Calculations on GaAl2As3 (space group P3m1) (-1.2% biaxial strain in the (0001) plane) with HSE06 yield a theoretical electronic band gap of 1.99 eV.
Calculations on Br3 Cd2 Cs2 I3 (space group R-3m) with PBEsol yield a lowest zone-centre optic mode frequency (negative when imaginary) of -26.98 cm^-1.
Calculations on EuGe2-type barium disilicide with revPBE yield a mean density of states in a window of roughly ±0.2 eV centred on EF of 0.381 states/eV per atom.
With SevenNet-l3i5+D3(BJ) (machine-learned potential), we obtain for Ge2SiN4 (space group Pm) (+3% biaxial strain in the (001) plane, other dimensions held) a strain-induced change in total energy of 27.81 meV/atom and an average in-plane stress (tensile positive) of 11.94 GPa.
With HSE06@PBE, we obtain for rutile hafnia (pressurized to 6 GPa) a theoretical direct band gap of 5.824 eV. In experiments on HfO2 (phase not stated) at ambient pressure, the smallest direct gap is 5.9 eV.
Calculations on the manganese gold gallium carbide Mn6AuGaC2 (space group P4/mmm) (biaxial ε∥ = +0.5%, (100) plane) with SevenNet-l3i5 (machine-learned potential) yield a strain-induced change in total energy of 0.496 meV/atom and an average in-plane stress (tensile positive) of 1.323 GPa.
Calculations on perovskite barium stannate (-1.5% strain applied along the [001] axis) with PET-OMat-S (machine-learned potential) yield a strain-induced change in total energy of 2.296 meV/atom and a longitudinal stress in uniaxial tension (+) or compression (−) of -3.395 GPa.
With PBE, we obtain for the zirconium tantalum silicide ZrTaSi2 (space group Amm2) a mean density of states in a window of roughly ±0.2 eV centred on EF of 0.455 states/eV per atom and a mean Fermi velocity ⟨vF⟩ of 4.937 10⁵ m/s.
With Stillinger-Weber (force field), we obtain for Cd4 S1 Se1 Te2 (space group Pm) (biaxial ε∥ = +2.4%, (001) plane) a strain-induced change in total energy of 9.608 meV/atom and an average in-plane stress (tensile positive) of 2.105 GPa.
With LDA, we obtain for the lanthanum iron hafnium sulfide La2FeHfS6 (space group Fm-3m) a formation energy from the elements of -1.61 eV atom⁻¹.
With HSE06@PBE, we obtain for the hafnium zirconium oxide HfZr3O8 (space group Pmm2) a theoretical electronic band gap of 6.17 eV.
With PBE, we obtain for In3Al2As2Sb3 (space group Imm2) (+4.5% shear strain between [010] and [100]) a strain-induced change in total energy of 3.385 meV/atom and a stress in shear of 0.780 GPa.
Calculations on Al2 B1 Ga1 N4 (space group Pm) with PBE yield an average volume per atom of 9.7 Å^3/atom.
With PBE, we obtain for intermetallic AgMo7 (space group Im-3m) a mean density of states in a window of roughly ±0.2 eV centred on EF of 0.899 states/eV per atom.
With LDA, we obtain for Se1 Te2 Zn3 (space group P3m1) a bulk modulus of 59 GPa.
With SevenNet-l3i5 (machine-learned potential), we obtain for the strontium lead zirconium oxide SrPbZr2O6 (space group Pmm2) a bulk modulus of 118 GPa.
With vdW-DF-cx, we obtain for AuAgZn2 (space group Fm-3m) a second-order elastic constant C44 of 62.56 GPa and an isotropic Poisson ratio (VRH) of 0.403.
With LDA, we obtain for PbFCl-type zirconium oxysulfide (-3.6% biaxial strain in (110), no Poisson relaxation) a theoretical direct band gap of 0.438 eV.
With PBE, we obtain for Co2 S1 Se1 (space group P2_1/m) a mean density of states in a window of roughly ±0.4 eV centred on EF of 0.900 states/eV per atom.
Calculations on NiAs-type MoN (space group P63/mmc) (at 10 GPa) with PBE yield a cell parameter a of 2.828 Å, a c of 5.653 Å, a density of 9.324 g/cm³, an average nearest-neighbour interatomic distance of 2.160 Å, a min. N–1NN distance of 2.160 Å and a longest N bond length in the first coordination shell of 2.160 Å. When MoN (hexagonal) at ambient pressure is measured, the density is 9.18 g/cm³ (theoretical density).
With PBE, we obtain for the zirconium vanadium nitride Zr2V3N5 (space group R-3m) (-0.75% strain applied along the [0001] axis) an average Poisson strain of 0.217 %.
With LDA, we obtain for intermetallic FePtNi (space group P3m1) (biaxial ε∥ = +2%, (0001) plane) a mean density of states in a window of roughly ±0.2 eV centred on EF of 0.923 states/eV per atom, a mean Fermi velocity ⟨vF⟩ of 3.734 10⁵ m/s, a spin polarisation near the Fermi level of -58.09 %, a maximum local spin moment of 2.793 μB, a strain-induced change in total energy of 14.58 meV/atom and an average in-plane stress (tensile positive) of 9.081 GPa.
Calculations on fluorite-type LaH2 (space group Fm-3m) with PBEsol yield an average volume per atom of 14.6 Å^3/atom. Experimentally, LaH2 (Fm-3m) has a volume of 15.17 Å³/atom (diffraction).
Calculations on Al5 P4 Sb1 (space group Imm2) with PBE yield an average volume per atom of 22.5 Å^3/atom.
Calculations on Ge1 Si3 Ti4 (space group Pmmm) with LDA (remark: doubtful: it includes the strain energy of another functional's geometry) yield an E − E(Fmmm ordering) of -2.285 meV/atom.
With Stillinger-Weber (force field), we obtain for the cadmium mercury telluride CdHgTe2 (space group P-4m2) (-1% strain applied along the [100] axis) a lowest zone-centre optic mode frequency (negative when imaginary) of 63.58 cm^-1.
With PBEsol, we obtain for intermetallic Ru2RhNiAl4 (space group R-3m) a formation energy from the elements of -0.79 eV atom⁻¹.
Calculations on Mg2TiZrO6 (space group R3) with PBEsol0 yield a theoretical electronic band gap of 6.32 eV.
Calculations on high-temperature clinoenstatite (magnesium metasilicate) (space group C2/c) with PBEsol yield a theoretical electronic band gap of 4.57 eV. Experimentally, MgSiO3 (enstatite, Pbca) has a band gap of 8.8 eV (300 K, normal-incidence specular reflectance).
With GW (G₀W₀@PBE), we obtain for the barium lithium selenide BaLi2Se2 (space group I4/mmm) a theoretical direct band gap of 2.871 eV.
With PBE, we obtain for wurtzite GaAs (space group P63mc) (+1.5% biaxial strain in the (0001) plane) (remark: without LO-TO splitting) a top zone-centre optical mode of 245 cm^-1. Measurements on GaAs (P63mc) find a highest zone-centre phonon of 267 cm⁻¹ (nanostructure, Raman scattering at room temperature).
Calculations on the palladium nickel germanide PdNiGe2 (space group Pmn2_1) with PBEsol yield an average volume per atom of 14.6 Å^3/atom.